First-principles data

- Sr₂Co₃Ag₄ (space group Fmmm, No. 69): HSE12 (remark: not the ground state) N(E) within ~0.2 eV of EF 0.233 states/eV per atom, spin polarisation near the Fermi level 9.21 %, largest on-site spin moment 1.931 μB
- Hf₃CrAl₂C₂ (space group P3m1, No. 156): SevenNet-0 (machine-learned potential) ΔEf -0.56 eV per atom
- BeCu₂ZrS₄ (space group I4̄2m, No. 121): mBEEF (remark: doubtful) mh* (harmonic average over directions) 1.274 mₑ
- AlSe₂ (space group P6₃/mmc, No. 194): r2SCAN+D3(BJ) ΔE (vs. P1 phase) 229.6 meV per atom
- Ga2Al3B3As8 (space group P-6m2): r2SCAN+D3(BJ) average volume per atom 21.8 Å^3/atom
- K₂SrCdSb₂ (space group P4̄m2, No. 115): PET-OMAD-S (machine-learned potential) (remark: without LO-TO splitting) highest-frequency Γ mode without LO–TO splitting 165 cm⁻¹
- HfSeHBr (space group R3m, No. 160): r2SCAN+rVV10 ΔEf -1.36 eV per atom
- Zr3Co3Zn2Hg (space group Amm2): DFT-r2SCAN net magnetization 0.23 μ_B/atom
- Sr₃In₄O₉ (space group R32, No. 155): DFT-PBEsol average volume per atom 14.6 Å^3/atom
- Ca₂CuGe₂ (space group C2/m, No. 12), -0.5% uniaxial strain along [100]: DFT-r2SCAN average volume per atom 21.2 Å^3/atom
- ZrNi₄Sb (space group F4̄3m, No. 216), -1.2% biaxial strain in the (001) plane: DFT-r2SCAN N(E) within ~0.2 eV of EF 0.319 states/eV per atom, spin polarisation near the Fermi level -70.18 %, largest on-site spin moment 0.316 μB
- Sr2CrNbO6 (space group C2/m), spins alternating (001) planes: DFT-PBEsol net magnetization 0.00 μ_B/atom
- CoPdSn₆ (space group R3̄, No. 148), on the lattice of CoCuSn6: rev-vdW-DF2 N(E) within ~0.2 eV of EF 0.619 states/eV per atom
- La12Ga3Al (space group P4/mmm): PET-OMat-S (machine-learned potential) bulk elastic modulus 37 GPa
- PbSnS₂ (space group Amm2, No. 38), on the lattice of PbSnSe2: r2SCAN+rVV10 calculated VBM–CBM gap 1.25 eV; vs observed: unstrained PbSnS2 (Pnma): optical gap 1.05 eV
- CaLaY2Te4 (space group P2/m): DFT-r2SCAN lattice parameter a 7.714 angstrom, b lattice parameter 4.428 angstrom, unit cell dimension c 7.729 angstrom, density 5.776 g/cm³, ⟨dNN⟩ 3.112 angstrom, β (conventional cell) 109.2 deg
- Li₂AgAuSb₄ (space group P1, No. 1): DFT-PBEsol ΔEf -0.15 eV per atom
- CoNiCl₆ (space group P3̄1m, No. 162), +2% uniaxial strain along [0001]: rev-vdW-DF2 lattice parameter a 5.869 angstrom, unit cell dimension c 5.752 angstrom, density 3.197 g/cm³, ⟨dNN⟩ 2.249 angstrom, minimum first-shell distance around Co 2.242 angstrom, longest Co–X distance (X = first-shell neighbor) 2.242 angstrom
- Hf₂SnGeO₈ (space group Cmmm, No. 65), on the lattice of Hf2TiGeO8: MACE-MPA-0 (machine-learned potential) Hill-averaged shear modulus GH 99.11 GPa, Young's modulus E in the Hill approximation 259.3 GPa, Poisson's ratio (Voigt–Reuss–Hill average) 0.308, longitudinal wave speed cL in a polycrystal 6.616 km s⁻¹, transverse elastic wave velocity in the polycrystal 3.483 km s⁻¹, Debye temperature from elastic wave velocities 514.4 K
- MnCrP2 (space group P63/mmc): PET-OMat-S (machine-learned potential) single-crystal elastic constant C44 174.3 GPa, Poisson's ratio (Voigt–Reuss–Hill average) 0.256, longitudinal wave speed cL in a polycrystal 6.944 km s⁻¹, transverse elastic wave velocity in the polycrystal 3.978 km s⁻¹, Debye temperature from elastic wave velocities 569.1 K
- MnRu₂Li (space group R3̄m, No. 166): PBEsol+DMFT calculated VBM–CBM gap 0.00 eV
- Pd4Co5Ni (space group P-6m2): MACE-MPA-0 (machine-learned potential) single-crystal elastic constant C44 52.55 GPa, Poisson's ratio (Voigt–Reuss–Hill average) 0.333, longitudinal wave speed cL in a polycrystal 5.169 km s⁻¹, transverse elastic wave velocity in the polycrystal 2.585 km s⁻¹, Debye temperature from elastic wave velocities 368.0 K
- NbMo₂Pt₂Ge₆ (space group Cm, No. 8): PET-OMat-S (machine-learned potential) bulk elastic modulus 138 GPa
- Cr5AlSi4 (space group P4/mmm): DFT-r2SCAN net magnetization 1.03 μ_B/atom
- C6F15P (space group R-3), at 3 GPa: rVV10 average volume per atom 10.9 Å^3/atom; vs observed: C6F15P (R-3) at ambient pressure: volume 12.85 Å³/atom (100 K, diffraction)
- Sr₂SBr₂ (space group R3̄m, No. 166): r2SCAN+rVV10 CBM effective mass 0.73 mₑ
- strontium orthoplumbate (space group P2₁/c, No. 14): DFT-PBEsol average volume per atom 16.9 Å^3/atom; vs observed: Sr2PbO4 (Pbam): volume 15.47 Å³/atom (diffraction)
- CsSnBiBr₆ (space group P312, No. 149): PET-OMAD-S+D3(BJ) (machine-learned potential) (remark: doubtful: it relaxed to a cell whose proportions differ from the given one's by over 8%) average volume per atom 38.5 Å^3/atom
- Zr₃TiO₈ (space group P4̄3m, No. 215), -1.2% biaxial strain in the (001) plane: DFT-HSE06 average volume per atom 10.7 Å^3/atom
- RbErS₂ (space group R3̄m, No. 166), at 6 GPa: DFT-PBEsol ΔV/V -10.11 %
- Ca₃CoO (space group Pm3̄m, No. 221), spins parallel: DFT-HSE06 net magnetization 0.22 μ_B/atom
- PbNb6Se16 (space group Amm2): DFT-PBEsol average volume per atom 25.4 Å^3/atom